Simulation summary

[MACE-MPA-0 (machine-learned potential)] SnSb2Te4 (space group #166) (remark: doubtful: it includes the strain energy of another functional's geometry): enthalpy of formation = -0.2 eV per atom [experiment: formation enthalpy = -143.6 kJ/mol (298 K, EMF measurements)]
[PW91] TaWSi4 (space group C2/m): density of states within about 0.2 eV of the Fermi energy = 0.240 states/eV per atom
[DFT-r2SCAN] titanium tantalum silicide TiTaSi2 (space group #71), (1 0 0) facet, slab thickness = 8.9 Å: vacuum work function = 4.1 eV
[DFT-PBE] GaAlYLaO6 (space group #146), neutral Ga-site vacancy, 40-site supercell: total spin magnetic moment of the cell = 2.999 μB, largest on-site spin moment = 0.281 μB
[DFT-PBE] rhombohedral nickel selenide, (11-20) facet, slab thickness = 14.8 Å (remark: doubtful: it includes the strain energy of another functional's geometry): γ_surf = 0.5 J/m2
[DFT-PBE] GaAlO3 (space group Cm): avg. distance from Ga to its 4 NNs = 1.919 Å
[PBE+D3(BJ)] ordered MoS1.25Te0.25Se0.5 (space group #6): enthalpy of formation = -0.8 eV per atom
[MACE-MPA-0 (machine-learned potential)] rutile vanadium dioxide (space group #136) (remark: doubtful: it relaxed to a cell whose proportions differ from the given one's by over 8%): mean atomic volume = 10 Å³/atom [experiment: volume = 9.77 Å³/atom (diffraction)]
[SevenNet-l3i5 (machine-learned potential)] zinc silicon nitride (space group #156), Al at the Si position, +1.2% biaxial strain in the (0001) plane (indexed on the ordered cell), 1 in 9: energy of substitution = -0.6 eV
[rigid-ion Morse (force field)] B4 magnesium oxide: mean atomic volume = 12 Å³/atom [experiment: MgO (Fm-3m): volume = 9.31 Å³/atom (296 K, diffraction)]
[DFT-PBEsol] Nb-Rh compound NbRh (space group #123), (1 1 0) facet, slab thickness = 6.0 Å: density of states within about 0.2 eV of the Fermi energy = 1.054 states/eV per atom
[MACE-MPA-0 (machine-learned potential)] ordered VMo0.5W0.5O4 (space group #1): mean atomic volume = 11 Å³/atom
[DFT-PBEsol] gallium aluminum antimonide Ga5Al2Sb7 (space group #44): a = 4.338 Å, unit cell dimension b = 30.32 Å, c = 6.115 Å
[PBE+D3(BJ)] 1T-ZrTe2 (space group P-3m1), Cl substituting for Te, 1 in 18: energy of substitution = -1.1 eV
[SevenNet-l3i5 (machine-learned potential)] ordered In0.5Ga0.5N (space group #156), neutral In antisite on the Ga site, 36-atom supercell, elemental reference states: energy of formation = 0.9 eV
[optB88-vdW] Mo4SSe3Te4 (space group P3m1), Ta substituting for Mo (next to 6 Te), 1 in 16 (remark: doubtful: the moment doesn't fit the electron count, so bands are partly filled on this k-mesh): total spin magnetic moment of the cell = 0.846 μB, largest on-site spin moment = 0.185 μB
[r²SCAN+SOC] C15 TaBe2: density of states within about 0.4 eV of the Fermi energy = 0.583 states/eV per atom
[AM05] HfMoC (space group Pnma): density of states within about 0.4 eV of the Fermi energy = 0.538 states/eV per atom
[DFT-PBEsol] lutetium manganese sulfide Lu2MnS4 (space group #227), neutral Lu-site vacancy, 28-atom supercell, elemental reference states (remark: doubtful): energy of formation = 7.7 eV
[DFT-PBEsol] calcium silver arsenide CaAgAs (space group #157), neutral Ca-site vacancy, 27-site supercell: calculated gap between the highest occupied and lowest unoccupied levels = 0.000 eV
[DFT-PBE] B20 MnSi (space group P213), (001) surface, 6.8 Å film: total magnetic moment per atom = 0.9 μB per atom
[r²SCAN+rVV10] ordered Sn0.375Si0.625 (space group #160), neutral Si-site vacancy (site 2 of 5), Si-rich limit, 32-atom supercell (remark: doubtful: it includes the strain energy of another functional's geometry): energy of formation = 2.1 eV
[DFT (LDA)] Fe-Sn compound Fe3Sn (space group #225), (1 1 0) facet, slab thickness = 6.3 Å: calculated band gap E_g = 0.0 eV
[DFT-PBE] CaPbS2 (space group R-3m), (11-20) surface, 6.1 Å film: VBM depth below vacuum = 3.8 eV